Computed values

Q: What does MS2 give for GaAl2PAs2 (space group Imm2, No. 44)?
A: The average volume per atom is 22.1 Å^3/atom.

Task: estimate the DFT-PBEsol result for LaPbAlTiO6 (space group F-43m) (+3% uniaxial strain along [001]).
Answer: average volume per atom 11.5 Å^3/atom

Q: What does DFT-PBEsol give for ZrTa3WC5 (zirconium tantalum tungsten carbide) (space group Cm, No. 8)?
A: The average volume per atom is 11.1 Å^3/atom.

Task: estimate the PET-OMat-S (machine-learned potential) result for Pb2SnTiO6 (space group R3m) (+1.6% uniaxial strain along [0001]).
Answer: average volume per atom 13.7 Å^3/atom

Q: What does optB88-vdW give for ScAlN2 (scandium aluminum nitride) (space group R-3m, No. 166) (uniaxial strain ∥ [11-20]: +2%)?
A: The average volume per atom is 10.0 Å^3/atom.

Experiment gives FeS (P-62c) a volume of 15.11 Å³/atom (diffraction).
Task: estimate the CHGNet 0.3.0 (machine-learned potential) result for iron monosulfide (space group R-3m, No. 166).
Answer: average volume per atom 13.5 Å^3/atom

Task: estimate the PET-OMAD-S (machine-learned potential) result for InVC2 (indium vanadium carbide) (space group R3m, No. 160) ((11-20)-plane biaxial strain: +3%).
Answer: average volume per atom 14.0 Å^3/atom

As measured, unstrained LaGaO3 (Pnma) has a volume of 11.78 Å³/atom (diffraction).
Task: estimate the PBE+D3 result for lanthanum gallium oxide (space group Imma, No. 74) (uniaxial strain ∥ [001]: -0.75%).
Answer: average volume per atom 12.1 Å^3/atom